Within LDA, rhombohedral BiAlO3 (R3m, no. 160) (biaxially strained by +1.5% in the (0001) plane) is found to have a V/N of 10.9 Å^3/atom.
Within MACE-MPA-0 (machine-learned potential), NbRe (Cmmm) is found to have a V/N of 16.3 Å^3/atom.
hexagonal Fe7Ru (P-6m2, no. 187) (under an applied pressure of 4 GPa) was studied in r²SCAN+rVV10, where its V/N equals 10.2 Å^3/atom.
tetragonal Sr2HfSnO6 (I4/m, no. 87) was studied in r2SCAN, where its V/N equals 13.4 Å^3/atom.
monoclinic strontium dialuminate (C2/c, no. 15) ([100] axis strained uniaxially by -1.2%) was studied in PBEsol, where its V/N equals 13.1 Å^3/atom. In experiments on unstrained SrAl4O7 (C2/c), the volume is 13.03 Å³/atom (diffraction).
Fe3Nb4O12F2 (R-3m) was studied in PBE+U, where its V/N equals 13.4 Å^3/atom.
Within PBE, rhombohedral MgCdZn2O4 (R3m, no. 160) is found to have a V/N of 13.4 Å^3/atom.
Within SevenNet-l3i5 (machine-learned potential), Zr2HfTiO8 (P1) (+0.5% biaxial strain in the (100) plane) is found to have a V/N of 11.8 Å^3/atom.
Within r2SCAN, fcc indium is found to have a V/N of 26.2 Å^3/atom. Experiment gives In (I4/mmm) a volume of 25.49 Å³/atom (diffraction).
Within PET-OMat-S (machine-learned potential), monoclinic CoNi3Ge2Si2 (Pm, no. 6) (biaxially strained by -2.25% in the (001) plane) is found to have a V/N of 12.5 Å^3/atom.
monoclinic tungsten diarsenide (C2/m, no. 12) was studied in MACE-MPA-0 (machine-learned potential), where its V/N equals 17.4 Å^3/atom.
Within PBE, hexagonal Nd2Ni12P7 (P-6, no. 174) is found to have a V/N of 12.7 Å^3/atom.